Compound & Space group & System & Method & Result & experiment \\
\hline
CaO & Fm-3m & - & DFT (r2SCAN) & compression modulus 105 GPa & CaO (lime, Fm-3m): bulk modulus 105.9 GPa (adiabatic, ultrasonic) \\
cadmium chloride hydroxide (Cd(OH)Cl) & P$\bar{3}$m1 & - & r²SCAN+rVV10 & magnetic moment per atom 0.00 μB per atom & - \\
(111) Ca$_{4}$AlTaO$_{8}$ surface & P2$_{1}$/c & - & DFT (r2SCAN) & surface formation energy 1.06 J/m² & - \\
LuHf$_{2}$B$_{6}$ & R$\bar{3}$m & - & DFT (r2SCAN) & ΔH$_{f}$ -0.98 eV atom⁻¹ & - \\
(013) MnPd$_{2}$ surface & Pnma & - & DFT (r2SCAN) & surface formation energy 1.57 J/m² & - \\
Ba$_{2}$Ac$_{3}$AsS$_{4}$ & I4/mmm & - & DFT (r2SCAN) & average volume per atom 31.1 Å^3/atom & - \\
Zr3Co11Cd2B2 & R-3m & - & DFT (r2SCAN) & ΔH$_{f}$ -0.20 eV atom⁻¹ & - \\
Y$_{2}$MgRe$_{3}$ & P6$_{3}$/mmc & - & DFT (r2SCAN) & ΔH$_{f}$ -0.10 eV atom⁻¹ & - \\
scheelite-type sodium perrhenate & - & - & hybrid DFT (HSE06) & calculated band gap 5.05 eV & - \\
lead nickelate (PbNiO$_{3}$) & R3c & - & r²SCAN+U, Reuss's bound at 300 K & bulk modulus at 300 K (Reuss average, r2SCAN+U) 142.5 GPa & - \\
dipotassium oxalate (K$_{2}$C$_{2}$O$_{4}$) & P2$_{1}$/c & - & r²SCAN+rVV10 & theoretical density 2.50 g/cc; E$_{coh}$ per atom 5.30 eV atom⁻¹ & - \\
Cs$_{2}$SiSe$_{3}$ & C2/m & - & r²SCAN+rVV10 & ΔH$_{f}$ -1.19 eV atom⁻¹ & - \\
Si$_{6}$N$_{7}$ & P6/m & - & hybrid DFT (HSE06) & calculated band gap 3.52 eV & - \\
Zr$_{2}$Si$_{3}$Sb & Cmcm & - & DFT (r2SCAN) & average volume per atom 18.5 Å^3/atom & - \\
Sc$_{2}$Pd$_{6}$Be & Fm$\bar{3}$m & - & DFT (r2SCAN) & average volume per atom 15.1 Å^3/atom & - \\
Cd(NH$_{3}$)$_{2}$F$_{2}$ & C2/m & - & r²SCAN+D4 & average volume per atom 8.1 Å^3/atom & - \\
Si$_{3}$C$_{3}$H & R$\bar{3}$m & - & hybrid DFT (HSE06) & calculated min. direct gap 3.52 eV & - \\
Ag$_{8}$In$_{8}$AsTe$_{7}$S$_{7}$At & P1 & - & DFT (r2SCAN) & compression modulus 43 GPa & - \\
ZnGa$_{4}$GeSi$_{3}$O$_{15}$ & P2$_{1}$/m & carriers: electrons & HSE06 with spin-orbit coupling where it matters, over all directions & CBM effective mass 0.48 m_0 & - \\
LuHf$_{2}$IrGeAs & Pmmn & - & DFT (r2SCAN) & theoretical density 12.19 g/cc; energy relative to the most stable decomposition products 36 meV/atom; E$_{coh}$ per atom 6.29 eV atom⁻¹; N(E$_{F}$) 0.29 per eV per atom & - \\
CaNi$_{3}$O$_{6}$ & P6$_{3}$/m & - & r²SCAN+U+rVV10 & theoretical density 4.48 g/cc; energy relative to the most stable decomposition products 27 meV/atom & - \\
Cs$_{2}$B$_{3}$C$_{13}$ & Cmmm & - & DFT (r2SCAN) & calculated band gap 0.00 eV & - \\
Hf$_{15}$Ti$_{4}$C$_{16}$As$_{4}$ & P$\bar{3}$m1 & - & r²SCAN+rVV10 & calculated band gap 0.00 eV & - \\
CdI2-type titanium ditelluride & - & - & r²SCAN+D4 & average volume per atom 27.7 Å^3/atom & volume 26.76 Å³/atom (diffraction) \\